Computed values

r²SCAN predicts that orthorhombic AuInSn (Amm2) (under uniaxial strain of +2% in the [001] direction, other dimensions fixed) has a computed electronic band gap of 0.00 eV.
PBE predicts that monoclinic ZnMnSeTe (Pm) has a magnetic moment per atom of 0.00 Bohr magnetons per atom.
LDA gives orthorhombic WSnSe4 (Pmn2_1) (P = 4 GPa) a near-Fermi-level density of states (DOS, window half-width ≈ 0.4 eV) of 0.444 states/eV per atom.
LDA predicts that orthorhombic ordered W0.5Mo0.5O3 (Cmcm) (-3% biaxial strain parallel to (001)) has a mean atomic volume of 12.9 Å3/atom.
MACE-MPA-0 (machine-learned potential) predicts that D022 VNi3 (I4/mmm) (P = 3 GPa) has a mean atomic volume of 11.2 Å3/atom. In experiments on VNi3 (I4/mmm) at ambient pressure, the volume is 11.31 Å³/atom (diffraction).
PET-OMAD-S (machine-learned potential) gives orthorhombic WReO6 (Cmmm) (remark: without LO-TO splitting) a highest phonon wavenumber at q = 0 (without LO–TO splitting) of 986 cm^-1.
PET-OMAD-S (machine-learned potential) gives trigonal ordered In0.5Ga0.5Sb (P3m1) (P = 6 GPa) (remark: without LO-TO splitting) a highest phonon wavenumber at q = 0 (without LO–TO splitting) of 231 cm^-1.
optB88-vdW gives 1T-HfSe2 (P-3m1) a modulus of rigidity (Hill average) of 22.87 GPa, a Young's modulus (Voigt–Reuss–Hill average) of 56.34 GPa, an elastic modulus C11 of 120.2 GPa, an elastic modulus C12 of 24.90 GPa and an elastic modulus C13 of 9.87 GPa.
Tersoff (force field) gives SiC3 (P-4m2) (+1.5% biaxial strain in the (001) plane) a mean atomic volume of 9.0 Å3/atom.
MACE-MPA-0 (machine-learned potential) gives monoclinic ordered Hf0.25Zr0.25Ti0.5O2 (Pm) (under uniaxial strain of +3% in the [010] direction) a mean atomic volume of 11.5 Å3/atom.
PBE gives tetragonal ordered Sc0.4In0.4Al0.2N (I4mm) an a-axis lattice constant of 3.212 Å, a c of 22.62 Å, a crystallographic density D_x of 5.926 g/cm³ and a mean distance to the closest neighbouring atom of 2.160 Å.
MACE-MPA-0+D3(BJ) (machine-learned potential) predicts that rhombohedral InScO3 (R3c) has an elastic modulus C44 of 74.12 GPa.
rVV10 predicts that hexagonal B3N2P (P6_3/mmc) has a ΔH_f of -0.11 eV atom⁻¹.
PBEsol predicts that CaIn2Te4 (I-4) (remark: without LO-TO splitting) has a highest phonon wavenumber at q = 0 (without LO–TO splitting) of 178 cm^-1.
PBEsol predicts that trigonal ordered Ga0.75Al0.25As (P3m1) (under uniaxial strain of +1.5% in the [0001] direction) has a mean atomic volume of 23.2 Å3/atom.
PBEsol predicts that hexagonal Zr5Sn3Se (P6_3/mcm) (+0.8% biaxial strain parallel to (0001)) has a mean atomic volume of 21.2 Å3/atom.
PBEsol gives tetragonal CuGeSeTe (P4/mmm) a near-Fermi-level density of states (DOS, window half-width ≈ 0.2 eV) of 0.448 states/eV per atom, a Fermi-surface average of v_F of 6.373 10⁵ m/s, a modulus of rigidity (Hill average) of 35.40 GPa, a Young's modulus (Voigt–Reuss–Hill average) of 91.13 GPa, an elastic modulus C11 of 123.5 GPa and an elastic modulus C12 of 73.76 GPa.
MACE-MPA-0 (machine-learned potential) gives tetragonal FeMnNiPt (P4/mmm) a mean atomic volume of 13.2 Å3/atom.
PBEsol gives monoclinic Ni3Sn3Si (Cm) a near-Fermi-level density of states (DOS, window half-width ≈ 0.2 eV) of 0.384 states/eV per atom.
PET-MAD-S 1.6 (machine-learned potential) gives a nanosheet of GeSc2SeTe3 a ΔH_f of -1.11 eV atom⁻¹.
MACE-MPA-0 (machine-learned potential) gives rhombohedral K3CO3F (R-3c) (-1% biaxial strain parallel to (10-10)) a strain-induced change in total energy of 0.475 meV/atom and a mean in-plane stress σ_∥ (positive = tensile) of -0.458 GPa.
LDA gives cubic VNiSi (F-43m) a near-Fermi-level density of states (DOS, window half-width ≈ 0.2 eV) of 1.365 states/eV per atom, a Fermi-surface average of v_F of 1.528 10⁵ m/s, a spin polarization P close to the Fermi level of 68.04 % and a maximum local spin moment of 0.626 μB.
SCAN predicts that cubic Mg3CuO4 (Pm-3m) has a near-Fermi-level density of states (DOS, window half-width ≈ 0.2 eV) of 0.168 states/eV per atom.
RPBE predicts that orthorhombic MoAg (Cmmm) has a ΔH_f of 0.53 eV atom⁻¹.